Calculated properties

We ran PBE+U on infinite-layer CaFeO2 (P4/mmm) and found that its computed band gap is 0.00 eV.
When Pb2SSe5Sn4 (Cm) (uniaxial strain ∥ [001]: -0.5%) is calculated with HSE06@PBE (remark: doubtful: the step to a band edge, which was taken from another method's bands, may not hold here), the computed smallest direct gap is 0.273 eV.
We ran PET-OMat-S (machine-learned potential) on In6Se7 (P21/m) (uniaxial strain ∥ [010]: -1.6%) and found that its volume is 27.0 Å³/atom. In experiments on unstrained In6Se7 (P21), the volume is 25.55 Å³/atom (diffraction).
When HfSSe (P3m1) is calculated with LDA, the energy of formation is -1.60 eV/atom.
We ran PET-MAD-S 1.6 (machine-learned potential) on CN2V6 (P312) and found that its volume is 10.5 Å³/atom.
We ran PBEsol on HfWO5 (Pm) (+2% biaxial strain in the (001) plane) and found that its energy relative to the unstrained cell is 9.977 meV/atom and its mean in-plane stress, positive in tension is 6.085 GPa.
We ran PBE on Ni2O4Zn (Imma) (uniaxial strain ∥ [100]: -1.5%) and found that its density of states within about 0.4 eV of the Fermi level is 0.517 states/eV per atom, its spin polarisation near the Fermi level is 9.42 %, its largest spin moment on one atom is 1.098 μB, its energy relative to the unstrained cell is 0.675 meV/atom and its uniaxial stress, positive in tension is -2.216 GPa.
When Al4As3P (Pmm2) (+1% equibiaxial strain in (001)) is calculated with LAK, the volume is 23.1 Å³/atom.
We ran PBE on CoRh (P-6m2) and found that its transverse speed of sound in a polycrystal is 3.260 km/s and its elastic Debye temperature is 462.0 K.
We ran PBE on Ga2Zr3 (P4/mbm) and found that its density of states within about 0.2 eV of the Fermi level is 1.127 states/eV per atom.
We ran PBE+D3(BJ) on monoclinic AlGaO3 (C2/m) (ε = +1.6% along [100], all other strain components zero) and found that its computed band gap is 3.25 eV. When AlGaO3 (alloy, R-3c) is measured, the band gap is 6.45 eV (film, XPS energy-loss onset).
We ran PBE on Al2CdPd (Fm-3m) and found that its volume is 16.8 Å³/atom.
We ran LDA on pyrite-type F2Mg and found that its static permittivity is 9.5. In experiments on F2Mg (P42/mnm), the static permittivity is 5.1.
When GeMoSi (I4mm) is calculated with PBE, the density of states within about 0.2 eV of the Fermi level is 0.137 states/eV per atom.
We ran LDA on Ga2NP (P3m1) (uniaxial strain ∥ [0001]: +2.4%) (remark: without LO-TO splitting) and found that its top optical phonon is 555 cm-1.
We ran PET-OMat-S (machine-learned potential) on AsCdPSn (R3m) and found that its shear modulus (Hill average) is 21.26 GPa, its Young's modulus (Hill average) is 55.25 GPa, its elastic constant C11 is 85.19 GPa, its elastic constant C12 is 37.75 GPa, its elastic constant C13 is 22.46 GPa and its elastic constant C33 is 79.07 GPa.